Simulation summary

When YSi3 [Cmcm] is calculated with PET-OMAD-S (machine-learned potential), the formation energy from the elements is -0.4 eV/atom.
When Zr2Ti2Mn3Rh [P4/mmm] (4 + 4 superlattice) is calculated with PET-OMat-S (machine-learned potential) (remark: doubtful: it relaxed to a cell whose proportions differ from the given one's by over 8%), the V/N is 15 A^3/atom.
We ran DFT (LDA) on Cr1 Fe1 Pt6 [P4/mmm, tetragonal] (1/1 SL) (remark: doubtful) and found that its magneto-crystalline anisotropy energy per atom (positive values indicate an easy axis) is 0.197 meV/atom and its magnetocrystalline anisotropy energy per unit volume (positive values favor an easy axis) is 2.247 MJ/m³.
We ran MACE-MPA-0 (machine-learned potential) on Co3Ni3Cu2 [Pmn21] (2 + 2 superlattice) and found that its V/N is 11 A^3/atom.
We ran DD-RSH-CAM on BaSrMg2P2H2 [P3m1] (2 + 2 superlattice) and found that its calculated bandgap is 2.5 eV.
When Co1 Ni1 W8 [P4/n, tetragonal] (2/2 SL) is calculated with DFT-PBEsol, the ρ_calc is 17.78 g cm⁻³, the nearest-neighbor distance averaged over all atoms is 2.657 Å, the a-axis lattice constant is 6.839 Å, the c is 6.344 Å, the mean separation ⟨d⟩ between nickel and its 8 closest neighbors is 2.674 Å and the mean separation ⟨d⟩ between cobalt and its 8 closest neighbors is 2.669 Å.
We ran AM05 on As1 Bi1 Pb2 Rb2 [P3m1, trigonal] and found that its median photon energy hν for optical transitions is 1.962 eV.
We ran DFT-HSE06 on CuPN2 [I-42d] (remark: doubtful: two programs disagree under PBEsol) and found that its formation energy from the elements is -0.3 eV/atom.
When YInO3 [P63/mmc] is calculated with HSE03, the calculated bandgap is 3.3 eV. Experiment gives YInO3 (P63cm) a band gap of 3.8 eV (powder, diffuse reflectance edge).
We ran DFT (LDA) on a nanosheet of Ni2 Sn1 Te2 (bilayer, 180° twist, Te on top of Te) and found that its workfunction is 5.1 eV.
We ran DFT-HSE06 on Hf2 N1 Zn1 [Cmcm, orthorhombic] (remark: doubtful: it includes the strain energy of another functional's geometry) and found that its formation energy from the elements is -1.0 eV/atom.
We ran DFT-PBEsol on C3 N6 Sc1 Y1 [P2_1/m, monoclinic] (2/2 SL) and found that its formation energy from the elements is -0.8 eV/atom.
When Cu1 Ga2 Hf1 Ni3 Ti1 [P3m1, trigonal] (2/2 SL) is calculated with PET-OMat-S (machine-learned potential), the formation energy from the elements is -0.5 eV/atom.
We ran rev-vdW-DF2 on Pb1 Sn1 Zr6 [P-6m2, hexagonal] (1/1 SL) and found that its calculated bandgap is 0.0 eV.
When a nanosheet of Ge1 Ni3 Te2 (bilayer, parallel stacking, Te over Ge) is calculated with rVV10, the N(E) within ~0.2 eV of EF is 0.644 states/eV per atom and the interlayer binding energy of the bilayer is 0.532 J m-2.
We ran DFT-HSE06 on Mg1 Si1 Zn1 [Pmmn, orthorhombic] (2/2 SL) and found that its V/N is 19 A^3/atom.
When Co1 Mo4 Ni1 Rh2 [P2_1/m, monoclinic] (2/2 SL) is calculated with DFT-PBEsol (remark: doubtful: the average over energy may be far from the value at the Fermi level itself, and can even change the other way), the N(E) within ~0.4 eV of EF is 0.800 states/eV per atom.
We ran DFT (LDA) on Ag2 P2 Sn1 [P-3m1, trigonal] (remark: doubtful: it includes the strain energy of another functional's geometry) and found that its formation energy from the elements is 0.1 eV/atom.
We ran SOGGA on NbRuCoAl [F-43m] and found that its N(E) within ~0.4 eV of EF is 0.628 states/eV per atom, its spin polarization near EF is 45.20 % and its maximum atom-resolved spin moment is 0.821 Bohr magnetons.
When LaZrMn4 [F-43m] (1 + 1 superlattice) is calculated with DFT (LDA) (remark: doubtful), the magneto-crystalline anisotropy energy per atom (positive values indicate an easy axis) is 0.000 meV/atom, the magnetocrystalline anisotropy energy per unit volume (positive values favor an easy axis) is 0.000 MJ/m³ and the element-resolved orbital moment for the most magnetic element is -0.014 Bohr magnetons.
When MoCo2Al3 [P4/mmm] is calculated with DFT-PBEsol, the V/N is 12 A^3/atom.
When ZrSnSe2S2 [C2] (1 + 1 superlattice) is calculated with PET-OMat-S (machine-learned potential), the formation energy from the elements is -0.7 eV/atom.
When Bi2 Mg1 Pb1 [P4/mmm, tetragonal] is calculated with PET-OMat-S (machine-learned potential), the V/N is 30 A^3/atom.
When ordered Ta0.5Nb0.5S2 [P-3m1, trigonal] (2/2 SL) is calculated with HSE06+D3(BJ), the N(E) within ~0.4 eV of EF is 0.379 states/eV per atom.
We ran DFT (LDA) on Cu3 Ni1 Pd2 Pt2 [P4/mmm, tetragonal] (2/2 SL) and found that its formation energy from the elements is -0.1 eV/atom.
When ZrGe [Pnma] is calculated with DFT-HSE06, the N(E) within ~0.4 eV of EF is 0.235 states/eV per atom.
We ran r²SCAN+rVV10 on Ba1 Cu1 O3 Sr1 [Pmmm, orthorhombic] (1/1 SL) and found that its N(E) within ~0.4 eV of EF is 0.129 states/eV per atom and its spin polarization near EF is 15.60 %.
When Au1 Cd4 Rh1 [P4/mmm, tetragonal] is calculated with PET-MAD-S 1.6 (machine-learned potential), the second-order elastic constant C44 is 11.22 GPa, the ω_max(Γ) of the simulation cell is 177.7 cm^-1, the ν_VRH is 0.433, the vL (polycrystal) is 3.051 km s⁻¹, the shear sound speed (polycrystalline) is 1.049 km s⁻¹ and the Debye temperature derived from elastic moduli is 126.3 K.
When Al4 Co4 Ga1 Ge1 [P-3m1, trigonal] (2/2 SL) is calculated with DFT (LDA), the calculated bandgap is 0.0 eV.
We ran DFT-PBEsol on ditantalum silicide [I4/mcm, tetragonal] and found that its calculated bandgap is 0.0 eV. When it is measured, the band gap is 0 eV (metallic, no gap).
We ran DFT-r2SCAN on Ca1 La1 Se2 [P4/mmm, tetragonal] and found that its formation energy from the elements is -2.2 eV/atom.
When Mo2 Ni1 Pt1 [P2/m, monoclinic] (4/4 SL) is calculated with DFT-HSE06, the V/N is 14 A^3/atom.